InGa4Al2P7 in R3m, neutral P vacancy (site 1 of 7), 42-atom cell by r2SCAN+D4 => largest on-site spin moment 0.098 μB
SrRh2Zn2(100) surface in I4/mmm, t_film = 6.4 Å by DFT (PBEsol) => electron work function 4.1 eV
Sr4Ca3, (110) film, about 10 Å thick ({110} on the underlying cubic axes), with Sc for the outermost Ca by DFT (PBEsol) => electron work function 2.6 eV
V6IrGe in Pm-3, neutral vanadium-on-Ge antisite defect, 32-site supercell by DFT (r2SCAN) => density of states within about 0.4 eV of the Fermi energy 0.894 states/eV per atom
Fe7Co2(0001) surface in P-3m1, t_film = 7.3 Å by DFT (PBEsol) => density of states within about 0.2 eV of the Fermi energy 1.097 states/eV per atom, spin polarization near the Fermi level -37.21 %, largest on-site spin moment 2.814 μB
TaCo2B4(001) surface in Immm, t_film = 18.5 Å by PET-OMat-S (machine-learned potential) => γ_surf 2.4 J/m2
PbBrI in Pnma, (110) surface, 10.0 Å film by HSEsol => calculated energy band gap 3.4 eV
TiSnS3Se in Pm by HSE06+D3 => calculated energy band gap 1.0 eV
CsCl-type CaPd in Pm-3m, neutral H interstitial, 32-atom cell by SG4 => density of states within about 0.4 eV of the Fermi energy 0.378 states/eV per atom
Hf4C3N(110) surface in P4/mmm, t_film = 4.6 Å by rev-vdW-DF2 => density of states within about 0.2 eV of the Fermi energy 0.268 states/eV per atom
Au2Ag8In in C2/m, (001) surface, 6.2 Å film by HISS (remark: doubtful: it includes the strain energy of another functional's geometry) => γ_surf 1.1 J/m2
NiAs-type MgSe(11-20) surface, t_film = 11.5 Å by MS2 => calculated energy band gap 2.8 eV; vs expt.: bulk MgSe (zinc blende, F-43m): band gap 4.05 eV (300 K)
Ca2Ni3CuSi2 in P3m1, neutral N interstitial, pure-element reservoirs, 32-atom supercell by r2SCAN+rVV10 (remark: doubtful) => E_f -0.2 eV
Tl2Fe3S4 in C2/m, neutral Tl vacancy defect, 36-site supercell by r2SCAN+rVV10 => density of states within about 0.4 eV of the Fermi energy 0.432 states/eV per atom, spin polarization near the Fermi level -17.80 %, total spin moment ms of the cell 46.33 μB, largest on-site spin moment 3.407 μB
Sr2Bi2O2Te3(010) surface in C2/m, t_film = 4.2 Å by r2SCAN+D4 => ionization energy 5.0 eV
Mg4SeTe3 in Amm2 by hybrid DFT (HSE06) => hole effective mass mh* harmonically averaged over directions 0.477 mₑ
InGa2As2Sb in I-4m2 by DFT-LDA (remark: doubtful: it includes the strain energy of another functional's geometry) => E_f -0.2 eV/atom
ZrTi2VN4 in F222, neutral Ti-on-V antisite, 32-atom cell, from the pure elements by SevenNet-0 (machine-learned potential) => E_f -1.7 eV
Zr3Ge2SiN8 in Imm2, neutral N vacancy defect (next to 1 Ge and 3 Zr), pure-element reservoirs, 28-atom supercell by DFT (PBEsol) => E_f 2.4 eV
La2Ni4GeSb3 in P-4m2 by DFT-LDA => density of states within about 0.4 eV of the Fermi energy 0.544 states/eV per atom
Au2In3Sb in P-4m2 by hybrid DFT (HSE06) => density of states within about 0.4 eV of the Fermi energy 0.306 states/eV per atom, G_VRH 17.38 GPa, Young's modulus (Voigt–Reuss–Hill average) 48.07 GPa, C11 90.40 GPa, C12 62.02 GPa, C13 53.94 GPa
Mg2Al3InTe8 in Pm by hybrid DFT (HSE06) => volume 33 Å³/atom
Pb5SSe3Te(010) surface in Cm, t_film = 6.5 Å by DFT (PBEsol) => EA 4.0 eV
Ba2AuSb(110) surface in Fm-3m, t_film = 8.6 Å by r2SCAN+D3(BJ) => γ_surf 0.6 J/m2
BaCaZn2Sn2 in Imm2 by DFT (PBEsol) => density of states within about 0.4 eV of the Fermi energy 0.326 states/eV per atom
Sr2ZnReO6 in I4/m by DFT (r2SCAN) => volume 12 Å³/atom; vs expt.: volume 12.46 Å³/atom (diffraction)
Rb2SrSn2Se4(010) surface in C2/m, t_film = 8.4 Å by rMS-RPBEl => ionization energy 3.9 eV
Ir6NiGa5(001) surface in Immm, t_film = 12.7 Å by DFT (r2SCAN) => density of states within about 0.2 eV of the Fermi energy 0.397 states/eV per atom, spin polarization near the Fermi level -16.42 %, largest on-site spin moment 1.093 μB
Yb4Os7Ge6 in Im-3m, neutral B interstitial, 34-site supercell by DFT (PBEsol) => density of states within about 0.4 eV of the Fermi energy 1.800 states/eV per atom
Ca3Pd4Sn2 in C2/m by DFT (r2SCAN) => E_f -0.8 eV/atom
SrHfP2 in R3m, (11-20) surface, 5.7 Å film by HISS (remark: doubtful: it includes the strain energy of another functional's geometry) => γ_surf 1.2 J/m2
BaAuZnIn in R3m, Hg replacing In, 1 of 8 replaced by DFT (PBEsol) => density of states within about 0.4 eV of the Fermi energy 0.633 states/eV per atom